HSE run on monoclinic ordered CuIn₀.₅Ga₀.₅Se₀.₅S₁.₅ (space group Cm) finished: volume per atom = 20.9 Å³ per atom
GGA-PBEsol run on tetragonal Ge1 La1 P1 Ru2 (space group I4mm), (001) biaxial strain, ε = +2% finished: volume per atom = 17.8 Å³ per atom
r²SCAN+SOC run on rhombohedral As1 I6 Li2 Tl1 (space group R3̄) finished: volume per atom = 37.9 Å³ per atom
r²SCAN+D3(BJ)-ATM run on tetragonal Cs2 F5 O1 Sb1 (space group I4mm) finished: volume per atom = 21.3 Å³ per atom
CHGNet 0.3.0 (machine-learned potential) run on tetragonal ordered Ga₀.₇₅Al₀.₂₅N (space group I4̄2m) finished: volume per atom = 11.4 Å³ per atom
HSE run on orthorhombic ordered AlP₀.₂₅As₀.₂₅Sb₀.₅ (space group Pmm2) finished: volume per atom = 25.3 Å³ per atom
r²SCAN run on YCuSe2 (space group P3m1) finished: volume per atom = 23.1 Å³ per atom
PET-OMat-S (machine-learned potential) run on trigonal ordered SnZnS₁.₅Se₀.₅ (space group P3m1) finished: volume per atom = 27.7 Å³ per atom
PET-OMat-S (machine-learned potential) run on tetragonal Co2 Ru1 W1 (space group P4/mmm) finished: volume per atom = 12.6 Å³ per atom
vdW-DF run on orthorhombic Ca1 Ga1 Si1 Sr1 (space group Amm2) finished: volume per atom = 28.6 Å³ per atom
PET-OMAD-S (machine-learned potential) run on ScAgO2 (space group P63/mmc) finished: volume per atom = 13.5 Å³ per atom
GGA-PBEsol run on rhombohedral La1 O3 Sc1 (space group R3̄) finished: volume per atom = 14.1 Å³ per atom; vs lab value: La1 O3 Sc1 (Pnma): volume = 13.31 Å³/atom (diffraction)
GGA-PBEsol run on monoclinic ordered AgAlS₀.₅Te₀.₅Se (space group C2), (001) biaxial strain, ε = +1% finished: volume per atom = 24.6 Å³ per atom
GGA-PBEsol run on LiBaAgVSe4 (space group I-4) finished: volume per atom = 25.0 Å³ per atom
PET-OMAD-S (machine-learned potential) run on orthorhombic Al2 As5 B2 Ga1 (space group Imm2) finished: volume per atom = 18.8 Å³ per atom
r²SCAN+SOC run on trigonal Al3 B1 P3 Sb1 (space group P3m1) finished: volume per atom = 20.2 Å³ per atom